Calculated properties

At the PET-OMat-S (machine-learned potential) level, Al4PAs3 (space group C2/m) shows a K0 of 85 GPa.

At the DFT-PBEsol level, cotunnite HfO2 (space group Pnma) (-3% uniaxial strain along [010]) shows a static k value of 24.6. When unstrained HfO2 (phase not stated) is measured, the static permittivity is 25 (bulk value).

According to DFT (r2SCAN), InGaAl2P2Sb2 (space group P2) has a formation enthalpy of -0.34 eV per atom.

At the DFT (LDA) level, La4CdNiO4 (space group Cmmm) shows a formation enthalpy of -2.45 eV per atom.

At the hybrid DFT (HSE06) level, YTiN2 (space group R-3m) shows an atomic volume of 11.5 Å^3/atom.

According to SCAN, Li5PSe (space group P4/mmm) has an atomic volume of 15.1 Å^3/atom.

At the DFT (r2SCAN) level, RhPtGe (space group F-43m) shows a DOS near EF (about ±0.2 eV) of 0.349 states/eV per atom and a mean Fermi speed of 8.408 10⁵ m/s.

At the WC level, ScHfZnGa (space group P4mm) shows a DOS near EF (about ±0.2 eV) of 0.374 states/eV per atom and a mean Fermi speed of 2.774 10⁵ m/s.

According to DFT (r2SCAN), AsPO4 (space group Cmcm) (remark: without LO-TO splitting) has an ω_max(Γ) of 1089 cm-1.

According to SG4, BaSrTe2 (space group R-3m) (uniaxial strain ∥ [11-20]: +3%) has a lowest optical-branch frequency at the BZ center (negative for an imaginary mode) of 78.39 cm-1.

According to hybrid DFT (HSE06), Ti4PAsBiSb (space group P2/m) has a formation enthalpy of -0.74 eV per atom.

At the optPBE-vdW level, BaSBr (space group Immm) shows an atomic volume of 35.7 Å^3/atom.

At the DFT (r2SCAN) level, Hf4GaGeC2 (space group P-6m2) shows a density of 11.41 g/cm^3, a ⟨dNN⟩ of 2.424 angstrom, a unit-cell parameter a of 3.289 angstrom, a cell parameter along the c axis of 13.67 angstrom and a Hf-site bond length averaged over the 3 nearest neighbours of 2.271 angstrom.

At the hybrid DFT (HSE06) level, Ba4SbTe2Br (space group I4/mmm) shows an atomic volume of 43.1 Å^3/atom.

At the DFT (r2SCAN) level, wurtzite AlAs (space group P63mc) (under an applied pressure of 2 GPa) shows an atomic volume of 22.3 Å^3/atom. As measured, AlAs (F-43m) at ambient pressure has a volume of 22.67 Å³/atom (diffraction).

According to r2SCAN+D3(BJ)+SOC, Ba4BiAsO8 (space group Cmmm) (uniaxial strain ∥ [100]: +1.5%) has an atomic volume of 16.7 Å^3/atom.

At the LAK level, Pb5Ge2Si3 (space group R3m) (constrained to the Sn5Ge2Si3 lattice) (remark: doubtful) shows a DOS near EF (about ±0.2 eV) of 0.255 states/eV per atom.

According to LDA (VWN), Ta4NiAl (space group I422) has a DOS near EF (about ±0.2 eV) of 0.987 states/eV per atom.

At the DFT (LDA) level, PbAl2ZrO6 (space group P-3m1) shows a computed energy gap of 0.70 eV.

According to vdW-DF2, MnPd (space group Cmmm) (remark: not the ground state) has a total magnetic moment per atom of 2.07 μ_B/atom.

According to DFT (r2SCAN), EuAgTeF (space group P4/nmm) (constrained to the EuAgSeF lattice) has a maximum spin magnetic moment on a single atom of 6.790 Bohr magnetons.

At the PET-MAD-S 1.6 (machine-learned potential) level, BaAgSeF (space group P4/nmm) shows a formation enthalpy of -2.31 eV per atom.

According to vdW-DF3-opt1, CaTe (space group P63/mmc) (+1.5% uniaxial strain along [1-100], other dimensions held) has an energy difference ΔE with respect to the unstrained lattice of 1.478 meV atom⁻¹ and a uniaxial tensile stress (negative in compression) of 0.998 GPa.

At the DFT-PBEsol level, Ag4Au2TaNbSe4S4 (space group Pmm2) shows a static k value of 6.6.

According to RPA@r2SCAN, MgGa2SiO6 (space group I4/m) has a formation enthalpy of -2.07 eV per atom.

At the r2SCAN-L level, CoPt2 (space group Immm) shows a total magnetic moment per atom of 0.88 μ_B/atom.

According to r2SCAN+D4, TlSiS3 (space group P-31m) has an effective mass of electrons of 0.19 m_0.

At the WC level, RbKAgSb (space group Ama2) (remark: doubtful: it includes the strain energy of another functional's geometry) shows a Rb2AgSb–K2AgSb mixing energy (Cmcm endmembers as reference) of 4.124 meV atom⁻¹.

At the SevenNet-l3i5+D3(BJ) (machine-learned potential) level, Ba2PbF6 (space group Immm) (-0.8% biaxial strain in the (010) plane) shows an energy difference ΔE with respect to the unstrained lattice of 0.749 meV atom⁻¹ and a mean in-plane stress (negative in compression) of -0.778 GPa.

At the hybrid DFT (HSE06) level, Pd4Ge (space group Cmmm) shows a K0 of 158 GPa.

According to MACE-MPA-0 (machine-learned potential), Pb3ZnSeTe3 (space group Cm) has an atomic volume of 34.6 Å^3/atom.

According to DFT-PBEsol, Ta2Ti2CN3 (space group P3m1) (constrained to the Ta2W2CN3 lattice) has a total magnetic moment per atom of 0.14 μ_B/atom.